1. monoclinic KNa₂TlBrCl₃ [Pm], -1.5% isotropic strain within the (001) plane: DFT (r2SCAN) volume 28 Å³/atom
2. hexagonal CsBeAs [P6̄m2]: WC volume 26 Å³/atom
3. trigonal AlSiCN [P3m1]: PET-MAD-S 1.6 (machine-learned potential) volume 10 Å³/atom
4. rhombohedral Lu₂YBiO₆ [R3]: r2SCAN+rVV10 volume 14 Å³/atom
5. Na2SrPbBr6 [R3]: TPSSh volume 35 Å³/atom
6. monoclinic Tl₃In₂Cl₂Br₃ [Cm], +2.4% isotropic strain within the (001) plane: DFT (r2SCAN) volume 36 Å³/atom
7. InGa4As5 [R3m]: DFT (r2SCAN) volume 24 Å³/atom
8. orthorhombic GeSiC [Imm2], +3% uniaxial strain parallel to [100]: WC volume 14 Å³/atom
9. Cd3ZnSe4 [R3m]: DFT (r2SCAN) volume 27 Å³/atom
10. germanium (Ge), at a pressure of 1 GPa: vdW-DF-cx volume 23 Å³/atom; vs observed: Ge (Fd-3m) at ambient pressure: volume 22.63 Å³/atom (diffraction)
11. tetragonal Ti₄NiPd [P4/mmm]: EAM (force field) (remark: doubtful: it relaxed to a cell whose proportions differ from the given one's by over 8%) volume 16 Å³/atom
12. YVSe4 [I41/a]: DFT (PBEsol) volume 24 Å³/atom
13. SrCuO2 [Cmcm], at 2.5 GPa: DFT (r2SCAN) volume 14 Å³/atom
14. cubic ordered MgTe₀.₂₅Se₀.₇₅ [Pm3̄m], +2% isotropic strain within the (111) plane: PET-OMat-S (machine-learned potential) volume 23 Å³/atom
15. triclinic TaW₅ [P1̄]: SevenNet-0 (machine-learned potential) volume 16 Å³/atom
16. monoclinic NiAg₃In₂ [P2/m]: DFT (LDA) volume 17 Å³/atom